Simulation summary

| compound | space group | case | functional | remark | result | experiment |
|---|---|---|---|---|---|---|
| trigonal Cd3Pb3S5Se | P3m1 | - | r2SCAN meta-GGA | - | direction-averaged hole mass mh (harmonic mean) 1.333 mₑ | - |
| tetragonal hafnium germanate (HfGeO4) | P-4m2 | - | GW (G0W0@PBE) | - | calculated VBM–CBM gap 2.07 eV | - |
| zinc-blende ZnS | F-43m | - | DFT (PBEsol) | - | mean atomic volume 19.2 Å³ per atom | volume 20.51 Å³/atom (diffraction) |
| tetragonal PdCoSi4 | P4/mmm | (001) in-plane biaxial strain of +1.5% | DFT (PBEsol) | - | mean atomic volume 14.1 Å³ per atom | - |
| orthorhombic CaSrTi2O6 | Amm2 | (001) in-plane biaxial strain of -1% | PET-OMat-S (machine-learned potential) | - | E_strain 2.512 meV per atom; direction-averaged in-plane stress σip (positive for tension) -3.350 GPa | - |
| wurtzite CdS | P63mc | -2.4% biaxial strain in the (0001) plane, other dimensions held | DFT (PBE) | without LO-TO splitting | ω_max(Γ) 301 cm-1 | CdS (F-43m): highest zone-centre phonon 246 cm⁻¹ (film, 4.1 nm, 100 K, in situ resonant Raman) |
| rhombohedral elemental bismuth | R-3m | (0001) in-plane biaxial strain of +1.5% | PET-MAD-S 1.6 (machine-learned potential) | - | mean atomic volume 37.1 Å³ per atom | unstrained Bi (R-3m): volume 35.39 Å³/atom (diffraction) |
| trigonal TiNbAlC | P-3m1 | - | DFT (PBEsol) | doubtful: the k-mesh, or the interpolation on it, may be too coarse | N(E) within ~0.2 eV of EF 0.301 states/eV per atom | - |
| orthorhombic GeSiO4 | Cmmm | under +4.5% shear between [001] and [010] | r2SCAN meta-GGA | without LO-TO splitting | ω_max(Γ) 908 cm-1 | - |
| monoclinic Ta2WPtSi4 | Pm | -0.75% strain applied along the [010] axis | DFT (PBEsol) | - | N(E) within ~0.2 eV of EF 0.582 states/eV per atom | - |
| orthorhombic VTi3Si8 | Pmm2 | - | PET-OMAD-S (machine-learned potential) | without LO-TO splitting | ω_max(Γ) 470 cm-1 | - |
| hexagonal HgCdSe2 | P63mc | - | PBE+D3(BJ) | - | mean atomic volume 29.0 Å³ per atom | - |
| CaCl2-type CaBr2 | Pnnm | - | GW (G0W0@PBE) | - | calculated direct gap Eg,dir 6.862 eV | - |
| trigonal AgCuCl2 | P3m1 | (0001) in-plane biaxial strain of +3.6% | r2SCAN meta-GGA | - | electron band mass 0.28 mₑ | - |
| tetragonal MgSnSTe | P4/mmm | at p = 2 GPa | DFT (PBE) | - | volume change -3.673 % | - |
| rhombohedral ZrAg | R-3m | - | r2SCAN meta-GGA | - | calculated VBM–CBM gap 0.00 eV | - |
| tetragonal CrTeO6 | P4mm | - | r2SCAN+rVV10 | - | mean atomic volume 12.7 Å³ per atom | - |
| cubic LiSrHfBiO6 | F-43m | - | DFT (PBEsol) | doubtful | direction-averaged hole mass mh (harmonic mean) 1.401 mₑ | - |
| L12 AgAu3 | - | (001) in-plane biaxial strain of +1.5% | SevenNet-l3i5 (machine-learned potential) | - | mean atomic volume 18.2 Å³ per atom | - |
| tetragonal AgCuF2 | P4/mmm | - | optB88-vdW | - | mean atomic volume 14.0 Å³ per atom | - |
| monoclinic GaTaAs2I2 | Pm | at p = 1 GPa | HSEsol | - | calculated VBM–CBM gap 0.28 eV | - |
| ilmenite-type ZnSnO3 | R-3 | - | DFT (PBEsol) | - | mean atomic volume 11.5 Å³ per atom | - |
| Ru2Co3Ag5 | P-6m2 | - | DFT (PBEsol) | - | N(E) within ~0.2 eV of EF 0.828 states/eV per atom; spin polarization near the Fermi level -14.23 %; largest local spin magnetic moment μ_spin 1.480 μ_B | - |
| trigonal lead metaantimonate (PbSb2O6) | P-31m | (10-10) in-plane biaxial strain of +0.8% | r2SCAN+rVV10+SOC | - | direction-averaged hole mass mh (harmonic mean) 0.669 mₑ; E_strain 0.972 meV per atom; direction-averaged in-plane stress σip (positive for tension) 1.336 GPa | - |
| tetragonal SnOS | P4/nmm | - | PBE+D3(BJ) | - | density 5.890 g cm⁻³; mean distance to the closest neighbouring atom 2.395 angstrom; a 3.551 angstrom; lattice parameter c 7.459 angstrom; ⟨dNN⟩ (Sn site, 4-fold coordination) 2.180 angstrom | SnOS (phase not stated): density 5.31 g/cm³ (experimental, not X-ray) |
| Ca4CrRe2O12 | R-3m | - | PBE+U | - | mean atomic volume 12.0 Å³ per atom | - |
| Na2Mn4Zn2O7 | P42/mnm | - | r2SCAN meta-GGA | - | largest local spin magnetic moment μ_spin 4.340 μ_B | - |
| tetragonal Fe2CoPd | P4/mmm | -0.8% strain applied along the [100] axis | RPBE | - | mean atomic volume 13.1 Å³ per atom | - |
| orthorhombic TiNbCo4 | Pmma | - | DFT (PBEsol) | - | a 4.662 angstrom; b 4.660 angstrom; lattice parameter c 6.592 angstrom; density 8.733 g cm⁻³; mean distance to the closest neighbouring atom 2.448 angstrom | - |
| normal spinel dimagnesium titanate | - | - | DFT (PBE) | - | density 3.527 g cm⁻³; mean distance to the closest neighbouring atom 1.925 angstrom; a 8.455 angstrom; ⟨dNN⟩ (Ti site, 4-fold coordination) 1.854 angstrom | density 3.53 g/cm³ (298 K), a = 8.445 Å (inverse spinel) |
| tetragonal InGaN2 | P-4m2 | (001) in-plane biaxial strain of -1% | SevenNet-0 (machine-learned potential) | - | mean atomic volume 13.7 Å³ per atom | - |
| hexagonal caesium magnesium chloride | P63/mmc | (0001) plane strained biaxially by +1%, remaining dimensions unchanged | r2SCAN+D4 | - | calculated VBM–CBM gap 5.82 eV | unstrained CsMgCl3 (P63/mmc): band gap 8.5 eV |